{"compound": "Nb5N2", "space_group": "C2221", "method": "r2SCAN meta-GGA", "net spin moment [μB per atom]": 0.00}
{"compound": "AgAlO2", "space_group": "P42/mcm", "method": "r2SCAN meta-GGA", "crystal density [g/cm³]": 4.83, "formation energy ΔE_cp relative to the most competing phases [meV per atom]": 290, "atomisation energy per atom [eV atom⁻¹]": 4.93}
{"compound": "Ga5RuO4", "space_group": "C2/m", "method": "r2SCAN meta-GGA", "crystal density [g/cm³]": 7.07, "formation energy ΔE_cp relative to the most competing phases [meV per atom]": 80, "total DOS at the Fermi energy [per eV per atom]": 0.05}
{"compound": "MgCoPt2", "space_group": "P4/mmm, no. 123", "system": "double counting: fixed, bands: r2scan, kelvin: 600", "method": "r2SCAN+DMFT at 600 K with a fixed double counting", "relative DMFT spectral weight of the magnetic ions at the poorer gap edge (taken as 0 for no gap or a gap set by a wide band) [%]": 0.00}
{"compound": "CrRu3Si4", "space_group": "P21, no. 4", "method": "r2SCAN meta-GGA", "crystal density [g/cm³]": 7.53, "atomisation energy per atom [eV atom⁻¹]": 5.68, "total DOS at the Fermi energy [per eV per atom]": 0.347}
{"compound": "Sr2Sn2Te", "space_group": "R-3m, no. 166", "method": "r2SCAN meta-GGA", "remark": "without spin-orbit coupling", "computed band gap [eV]": 0.00}
{"compound": "AgGeTe2", "space_group": "C2/m, no. 12", "method": "r2SCAN+rVV10", "atomic volume [Å3/atom]": 29.2}
{"compound": "Fe6CoRh4Ga", "space_group": "Pmmm, no. 47", "method": "r2SCAN meta-GGA", "ΔH_f [eV atom⁻¹]": -0.26}
{"compound": "Cu3AlP2", "space_group": "P3m1, no. 156", "system": "spin polarization neglected", "method": "r2SCAN+rVV10", "atomic volume [Å3/atom]": 15.4}
{"compound": "NiZnP2", "space_group": "P-3m1, no. 164", "method": "the RPA on the bulk modulus (on r2SCAN's orbitals)", "B_RPA [GPa]": 115}
{"compound": "NiIn2GeO6", "space_group": "P1, no. 1", "method": "r2SCAN+U", "crystal density [g/cm³]": 6.64, "formation energy ΔE_cp relative to the most competing phases [meV per atom]": 55}
{"compound": "Fe2P-type ZrO2", "method": "HSE06 hybrid DFT", "computed min. direct gap [eV]": 3.22, "computed band gap with SOC [eV]": 3.22, "lab value": "ZrO2 (monoclinic, P21/c): smallest direct gap 5.3 eV (electron energy loss spectroscopy); ZrO2 (phase not stated): band gap 5.8 eV"}
{"compound": "BiCrBPTe6", "space_group": "P1, no. 1", "method": "r2SCAN meta-GGA", "atomic volume [Å3/atom]": 30.7}
{"compound": "Zr5Al3C2", "space_group": "Pmmn, no. 59", "method": "r2SCAN meta-GGA", "crystal density [g/cm³]": 5.40, "formation energy ΔE_cp relative to the most competing phases [meV per atom]": 57, "atomisation energy per atom [eV atom⁻¹]": 6.13, "total DOS at the Fermi energy [per eV per atom]": 0.39}
{"compound": "Fe4GeO8", "space_group": "R3m, no. 160", "method": "r2SCAN+U, by a search for non-collinear orders", "net magnetisation with non-collinear spins allowed [μB per formula unit]": 0.00}
{"compound": "InSi6", "space_group": "P-3m1", "method": "r2SCAN meta-GGA", "atomic volume [Å3/atom]": 21.3}
{"compound": "AlBO3", "space_group": "C2/c, no. 15", "method": "r2SCAN meta-GGA", "ΔH_f [eV atom⁻¹]": -2.91}
{"compound": "RuCuZn2", "space_group": "Cmcm, no. 63", "method": "r2SCAN meta-GGA", "crystal density [g/cm³]": 9.53, "formation energy ΔE_cp relative to the most competing phases [meV per atom]": 50, "atomisation energy per atom [eV atom⁻¹]": 3.37, "total DOS at the Fermi energy [per eV per atom]": 0.37}
{"compound": "HfTi3O5", "space_group": "P-1, no. 2", "method": "r2SCAN+U", "atomic volume [Å3/atom]": 12.2}
{"compound": "NaTmGe", "space_group": "Pnma, no. 62", "method": "HSE06 hybrid DFT", "remark": "4f levels left out", "computed band gap [eV]": 1.19}
{"compound": "Pb3Fe4O9", "space_group": "R-3", "method": "r2SCAN+U", "ΔH_f [eV atom⁻¹]": -1.44}
{"compound": "Ti2AlN", "space_group": "P63/mmc", "system": "(10-13) surface", "method": "r2SCAN meta-GGA", "E_vac − E_F [eV]": 4.12}
{"compound": "monoclinic Sr2FeWO6", "method": "r2SCAN+U", "net spin moment [μB per atom]": 0.00}
{"compound": "Mn4Co8Si3B", "space_group": "Pm-3m, no. 221", "method": "r2SCAN meta-GGA", "ΔH_f [eV atom⁻¹]": -0.34}